At the GGA-PBEsol level, NbP (space group Fdd2, #43) shows a calculated E_gap of 0.00 eV. As measured, NbP (I41md) has a band gap of 0 eV (a metal, no gap).

At the MACE-MPA-0+D3(BJ) (machine-learned potential) level, ZnTe (space group F-43m) shows an atomic volume of 28.6 A^3/atom. Experiment gives ZnTe (F-43m) a volume of 28.08 Å³/atom (diffraction).

According to optB88-vdW, Bi2Sb2S3Te3 (space group C2/m) has a calculated E_gap of 0.25 eV.

According to GGA-PBEsol, ordered AlP0.2As0.8 (space group Imm2, #44) has an a of 3.992 Å, a length of lattice vector b of 19.95 Å, a c-axis lattice parameter of 5.637 Å, a theoretical density of 3.444 g/cm3, an average nearest-neighbor distance ⟨d_NN⟩ of 2.426 Å and a smallest interatomic separation of 2.379 Å.

According to GGA-PBEsol, a (11-20)-oriented CSi3 surface (space group R3m, #160) (6.7 Å film) has an electron work function of 4.81 eV.

According to HSE06@PBE, a (001)-oriented B1 MgO surface (10.5 Å film) has an IP of 6.50 eV. Experiment gives MgO (Fm-3m) an ionisation energy of 6.7 eV (MIES).

At the GFN1-xTB (tight binding) level, MoS4Zr (space group P-6m2, #187) (remark: doubtful: it relaxed to a cell whose proportions differ from the given one's by over 8%) shows a near-Fermi-level density of states (DOS, window half-width ≈ 0.4 eV) of 0.232 states/eV per atom.

According to GGA-PBE, a (110)-oriented ordered In0.5Ga0.5N surface (space group I-42d, #122) (6.8 Å film) has a γ_surf of 1.42 J/m^2.

According to DFT-LDA, AgInSn (space group P3m1, #156) (remark: doubtful: it includes the strain energy of another functional's geometry) has a formation enthalpy of 0.06 eV/atom.

According to GGA-PBE, a Si_{As} center (site 1 of 2) in As2Br3Cu6P3 (space group R3, #146) (1 in 4) has an a of 11.71 Å, a c-axis lattice parameter of 7.793 Å, a mean dopant–neighbour distance over the 4 closest atoms of 2.380 Å and a volume change per atom of 0.723 %.

According to RPBE, a sheet of TiSe2 has an electron work function of 5.26 eV.

According to TPSS, ordered Ga0.5Al0.5P (space group P3m1, #156) has an electron effective mass m* of 0.28 mₑ.